{"compound": "LiAl2Ti2NbO10", "space_group": "Amm2", "method": "r2SCAN meta-GGA", "V/N [A^3/atom]": 11.0}
{"compound": "ordered ZrSe1.5S1.5", "space_group": "Pm, #6", "method": "r2SCAN+rVV10", "V/N [A^3/atom]": 22.9}
{"compound": "Mg2BeB3CN", "space_group": "P3m1, #156", "method": "r2SCAN meta-GGA", "V/N [A^3/atom]": 8.2}
{"compound": "ThCr2Si2-type BaRu2As2", "space_group": "I4/mmm", "method": "r2SCAN meta-GGA", "V/N [A^3/atom]": 21.6}
{"compound": "Na2PtH4", "space_group": "I4/mmm, #139", "method": "PBE0", "V/N [A^3/atom]": 13.2, "measured": "volume = 13.49 Å³/atom (diffraction)"}
{"compound": "MgAg7", "space_group": "Fm-3m, #225", "method": "revTPSS", "V/N [A^3/atom]": 16.8}
{"compound": "MgNiO2", "space_group": "R-3m", "method": "r2SCAN+U+rVV10", "V/N [A^3/atom]": 9.1}
{"compound": "Ba3Si6O6(CN2)3N4", "space_group": "P3", "method": "PBE0", "V/N [A^3/atom]": 15.3}
{"compound": "Sn7Ir3O20", "space_group": "Cmmm, #65", "method": "r2SCAN meta-GGA", "V/N [A^3/atom]": 11.7}
{"compound": "LaTiS3", "space_group": "Pnma, #62", "method": "r2SCAN meta-GGA", "V/N [A^3/atom]": 20.4}
{"compound": "Li2HfP2", "space_group": "P-3m1, #164", "method": "r2SCAN+rVV10", "V/N [A^3/atom]": 16.6}
{"compound": "YZr2N3", "space_group": "P-3m1, #164", "method": "r2SCAN meta-GGA", "V/N [A^3/atom]": 12.8}
{"compound": "Cu9Cd3O16", "space_group": "P-4, #81", "method": "r2SCAN+U", "V/N [A^3/atom]": 10.4}
{"compound": "InGaSe3", "space_group": "C2/m, #12", "method": "r2SCAN+rVV10", "V/N [A^3/atom]": 25.0}
{"compound": "Zr3Zn", "space_group": "P4/mmm, #123", "method": "r2SCAN meta-GGA", "V/N [A^3/atom]": 21.1}
{"compound": "BiHg2TaF6", "space_group": "C2/m, #12", "method": "r2SCAN+rVV10", "V/N [A^3/atom]": 19.2}
{"compound": "SrGeO3", "space_group": "Pm-3m", "method": "r2SCAN+rVV10", "V/N [A^3/atom]": 10.9, "measured": "SrGeO3 (C2/c): volume = 15.91 Å³/atom (293 K, diffraction)"}
{"compound": "RbLiAlF5", "space_group": "C2/c", "method": "r2SCAN+rVV10", "V/N [A^3/atom]": 12.9}
{"compound": "BaCu14O8", "space_group": "P3121, #152", "method": "r2SCANh", "V/N [A^3/atom]": 14.0}
{"compound": "InCTe", "space_group": "P-6m2, #187", "method": "r2SCAN+rVV10", "V/N [A^3/atom]": 27.0}
{"compound": "GeSeS", "space_group": "I212121, #24", "method": "r2SCAN meta-GGA", "V/N [A^3/atom]": 26.2}
{"compound": "ZrNb2Te6", "space_group": "P-31m", "method": "r2SCAN+D4", "V/N [A^3/atom]": 28.6}
{"compound": "CuMg2Se6", "space_group": "Pnnm", "method": "r2SCAN+rVV10", "V/N [A^3/atom]": 21.7}
{"compound": "Cd3InS4", "space_group": "I-42m", "method": "DFT (PBEsol)", "V/N [A^3/atom]": 25.8}